Simulation summary

In experiments on In0.5Ga0.5N (alloy, wurtzite, P63mc), the band gap is 1.75 eV (film, 295 K, optical absorption). According to r2SCAN0, ordered In₀.₅Ga₀.₅N in No. 122 (-1% biaxial strain in the (001) plane) has a computed band gap Eg of 2.44 eV.

According to rev-vdW-DF2, Nb₃Pd in No. 223 (on the lattice of V3Pd) has a computed band gap Eg of 0.00 eV.

According to HSE06+D3(BJ), ZrCl₃Br in No. 31 has a computed band gap Eg of 5.12 eV.

Experimentally, unstrained NbTe2 (phase not stated) has a band gap of 0 eV (metallic, no gap). At the HSE12 level, 1T-niobium ditelluride (+2.25% uniaxial strain along [11-20]) shows a computed band gap Eg of 0.00 eV.

According to r2SCAN-L, ordered In₀.₅Al₀.₅Si in No. 123 has a computed band gap Eg of 0.00 eV.

According to HISS, CuHfSn in No. 186 has a computed band gap Eg of 0.00 eV.

As measured, MgGeP2 (sphalerite, F-43m) has a band gap of 2.0 eV. At the GW (G0W0 from r2SCAN) level, chalcopyrite magnesium germanium phosphide shows a computed band gap Eg of 2.14 eV.

According to PBEsol+D3, trigonal AgC2N3 in P3121 has a computed band gap Eg of 3.27 eV.

According to M05-2X, 9R perovskite barium metasilicate (-3% uniaxial strain along [1-100]) has a computed band gap Eg of 9.34 eV.

At the optPBE-vdW level, Ra3CaO4 in Cmmm shows a computed band gap Eg of 1.76 eV.

At the HSE06 level, LiBa2CuP2 in P-6m2 shows a computed band gap Eg of 1.03 eV.

According to LDA, K₃H₂Br in No. 164 has a computed band gap Eg of 3.52 eV.

According to r2SCAN+D3(BJ)-ATM, ordered LiTe₀.₂₅S₀.₇₅ in No. 1 has a computed band gap Eg of 1.60 eV.

At the PBEsol+D3 level, SrCu₂Se₂ in No. 139 shows a computed band gap Eg of 0.92 eV.

At the LDA level, SrCaAuAs in No. 216 shows a computed band gap Eg of 0.25 eV.

At the DD-RSH-CAM level, Mg2Ge2P3Bi in C2 shows a computed band gap Eg of 1.32 eV.

In experiments on Sb2S3 (Pnma), the band gap is 1.7 eV (orthorhombic, 300 K). At the DSH level, stibnite (antimony sulfide) in No. 62 shows a computed band gap Eg of 1.83 eV.

At the evGW0@r2SCAN level, Pb3Hg2Se3Te2 in Cm (on the lattice of Cd3Hg2Se3Te2) shows a computed band gap Eg of 0.89 eV.

As measured, unstrained HgS (P3121) has a band gap of 2.0 eV (red form). According to HSE06+D3(BJ), cinnabar (HgS) in P3221 (-0.8% biaxial strain in the (11-20) plane) has a computed band gap Eg of 2.06 eV.

According to r2SCANh, AlGaO2 in Imm2 has a computed band gap Eg of 3.76 eV.

At the r²SCAN level, Cu₂CdSiO₃Se in No. 8 shows a computed band gap Eg of 0.00 eV.

At the SOGGA level, InCu in No. 194 (at 10 GPa) shows a computed band gap Eg of 0.00 eV.

According to MS2, GeHfO₄ in No. 65 has a computed band gap Eg of 1.90 eV.

According to rVV10, Mg2Zr2Au2AgZn in P-4m2 has a computed band gap Eg of 0.00 eV.